DFT results

1. Ni2SSe (R-3m): WC D(E) averaged from about 0.2 eV below to about 0.2 eV above EF 0.640 states/eV per atom, average electron speed at the Fermi level 4.964 10⁵ m/s
2. LuYO3 (P-3m1), -0.5% biaxial strain parallel to (0001): DFT (PBEsol) elastic strain energy 0.689 meV per atom, average in-plane normal stress (+ tensile, − compressive) -1.585 GPa
3. ZnCdS2 (P-3m1): rev-vdW-DF2 (remark: without LO-TO splitting) highest-frequency Γ mode without LO–TO splitting 307 1/cm
4. Al3GaN4 (P-43m), +1.6% biaxial strain parallel to (001): HSE06@PBE computed Eg^dir 4.475 eV [expt.: Al3GaN4 (alloy, P63mc): band gap 5.2 eV (film, doped, 295 K, photoluminescence)]
5. LuSc5Ta2O14 (C2), +3.6% biaxial strain in the (001) plane, other dimensions held: PET-MAD-S 1.6+D3(BJ) (machine-learned potential) elastic strain energy 29.86 meV per atom, average in-plane normal stress (+ tensile, − compressive) 10.46 GPa
6. wolframite-type gallium tantalate: DFT (PBEsol) mean Ga-site bond distance (CN = 6) 1.992 Å
7. half-Heusler SnPtHf, lattice parameters set to TiPtSn values: GW (G0W0 from PBE) computed Eg^dir 2.513 eV
8. CaSrNCl (R3m): PET-OMAD-S (machine-learned potential) elastic constant C44 33.12 GPa
9. Mg2GeSiN4 (Pc), under 10 GPa: PBE+D3 volume 10.8 Å³/atom
10. calcite-type iron borate (R-3c), ε_[0001] = +0.8%, uniaxial: DFT (PBEsol) (remark: not the ground state) volume 9.0 Å³/atom [expt.: unstrained FeBO3 (R-3c): volume 8.95 Å³/atom (diffraction)]
11. TaSe2 (P63/mmc): PBE+D3(BJ) lowest zone-centre optic mode frequency (negative when imaginary) 27.92 1/cm
12. Sn3HfO8 (P2/m): DFT (PBEsol) lattice parameter a 4.791 Å, b-axis lattice constant 3.206 Å, length of lattice vector c 9.578 Å, ρ_calc 7.480 g/cm^3, mean nearest-neighbor separation 2.070 Å, β (conventional cell) 90.22 deg
13. GeSiO4 (Cc): r2SCAN meta-GGA ρ_calc 3.110 g/cm^3, mean nearest-neighbor separation 1.632 Å, lattice parameter a 9.083 Å, b-axis lattice constant 4.840 Å, length of lattice vector c 8.787 Å, β (conventional cell) 114.4 deg
14. TiLa4CAs4 (P-6m2), under 6 GPa: DFT (PBEsol) lattice parameter a 9.053 Å, length of lattice vector c 3.990 Å, ρ_calc 5.367 g/cm^3, mean nearest-neighbor separation 2.425 Å, shortest La–X distance (X in the first shell) 2.455 Å, maximum first-shell bond length around lanthanum 2.779 Å
15. In2GaPAs2 (Cm), +2% biaxial strain in the (001) plane: DFT-LDA volume 25.4 Å³/atom
16. ThCr2Si2-type Pd2BaAs2: PET-OMat-S (machine-learned potential) volume 21.6 Å³/atom
17. rock-salt scandium nitride, +3% biaxial strain parallel to (001): TPSS volume 12.0 Å³/atom [expt.: unstrained ScN (Fm-3m): volume 11.46 Å³/atom (diffraction)]
18. SnSi2CGe2 (I-4m2), +1.6% biaxial strain parallel to (001): r2SCAN meta-GGA (remark: doubtful) D(E) averaged from about 0.2 eV below to about 0.2 eV above EF 0.187 states/eV per atom, elastic strain energy 4.447 meV per atom
19. TiTaS2Te2, sheet, on the lattice of HfTaS2Te2: PBEsol+SOC D(E) averaged from about 0.2 eV below to about 0.2 eV above EF 0.627 states/eV per atom
20. wurtzite mercury telluride, +2.4% biaxial strain parallel to (11-20): Stillinger-Weber (force field) volume 34.5 Å³/atom [expt.: unstrained HgTe (F-43m): volume 33.50 Å³/atom (diffraction)]
21. face-centered cubic iridium: DFT (PBE) volume 14.4 Å³/atom [expt.: volume 14.15 Å³/atom (diffraction)]
22. NiPtCoFe (Pmmm): DFT (PBE) (remark: doubtful: it includes the strain energy of another functional's geometry) E_f -0.12 eV atom⁻¹
23. lead bromide, two-dimensional crystal, biaxial in-plane strain ε = +4.8%: HSE06@PBE electron affinity 4.13 eV
24. lanthanum oxide (P-3m1), +2.4% biaxial (10-10) strain at constant perpendicular cell length: r2SCAN+D4 elastic strain energy 14.49 meV per atom, average in-plane normal stress (+ tensile, − compressive) 5.629 GPa
25. 21R-silicon carbide: RPBE (remark: doubtful: it includes the strain energy of another functional's geometry) energy difference ΔE with respect to the P63mc phase -0.06 meV per atom
26. MoHfN2 (P-6m2): DFT (PBEsol) volume 10.6 Å³/atom
27. CuNi4Co3 (P4mm): DFT (PBE) E_f 0.03 eV atom⁻¹
28. CuZnO2 (C2/m): r2SCAN meta-GGA volume 9.5 Å³/atom
29. ferric titanate (Cmc2_1), ε_[100] = +1.5%, uniaxial: revPBE net magnetic moment μ 0.00 μB/atom
30. AlGaNiRu (P4mm), -3% biaxial (001) strain at constant perpendicular cell length: PET-OMAD-S (machine-learned potential) elastic strain energy 31.20 meV per atom, average in-plane normal stress (+ tensile, − compressive) -14.24 GPa
31. C3Si5 (Cmm2): PET-OMat-S (machine-learned potential) E_f 0.45 eV atom⁻¹
32. Ni2Co2SbAs3 (Pmm2), under 20 GPa: rev-vdW-DF2 computed bandgap 0.00 eV